Computed values

compound; space group; case; method; remark; result; experiment
antiferrodistortive SrTiO3; -; -; DFT (PBE); -; "crystallographic density D_x 4.984 g/cc; average nearest-neighbour interatomic distance 2.114 Å; lattice parameter a 5.564 Å; unit-cell edge length c 7.900 Å; mean distance between the titanium site and the 6 closest atoms 1.974 Å"; "a = 5.511, c = 7.796 Å (diffraction); SrTiO3 (perovskite, Pm-3m): density = 5.12 g/cm³ (from unit-cell volume)"
Al4P3As; Amm2; -; PBE+D2; -; harmonic mean of the directional hole effective masses 0.303 m_e; -
SnZnO2; P4mm; at p = 6 GPa; rev-vdW-DF2; -; theoretical minimum vertical band gap 1.333 eV; -
Li2ZrMoO6; R3; -; PET-OMat-S (machine-learned potential); -; "G_Hill 61.02 GPa; Young's modulus (Voigt–Reuss–Hill average) 152.9 GPa; C11 182.5 GPa; C12 53.43 GPa; C13 65.41 GPa; C33 197.1 GPa"; -
rock-salt InN; Fm-3m; -; DFT (PBEsol); -; average volume per atom 13 Å³ per atom; InN (P63mc): volume = 15.39 Å³/atom (diffraction)
CrCl3; -; 2D slab; DFT (PBE); doubtful: it includes the strain energy of another functional's geometry; formation energy per atom -1.2 eV per atom; -
alpha-CsPbI3; -; -; GW (G0W0@PBEsol); -; theoretical VBM–CBM gap 2.2 eV; -
CdHgSSe; R3m; -; MACE-MPA-0 (machine-learned potential); -; average volume per atom 29 Å³ per atom; -
Al2CS; R3m; +1% axial strain in the [11-20] direction; DFT (PBE); -; average volume per atom 16 Å³ per atom; -
Ge2InSbTe5; P3m1; -0.8% axial strain in the [1-100] direction; rVV10; -; average volume per atom 31 Å³ per atom; -
GeZnO2; Pmc2_1; -; DFT (PBEsol); -; "frequency of the lowest Γ-point optical mode (negative values denote imaginary frequencies) 59.74 cm⁻¹; average high-frequency dielectric constant 4.511; static refractive index n(0) averaged over directions 2.124"; -
Pb2ZrHfO6; Pmm2; +1.6% axial strain in the [001] direction; DFT (PBE); -; "elastic strain energy 0.982 meV per atom; uniaxial tensile stress (negative in compression) 1.390 GPa"; -